How well do first-principles methods describe C8H8Br2F2 (P21/c)?

Volume: calculated: r²SCAN+rVV10 10.76 Å³/atom | expt.: 11.61 Å³/atom (295 K, diffraction)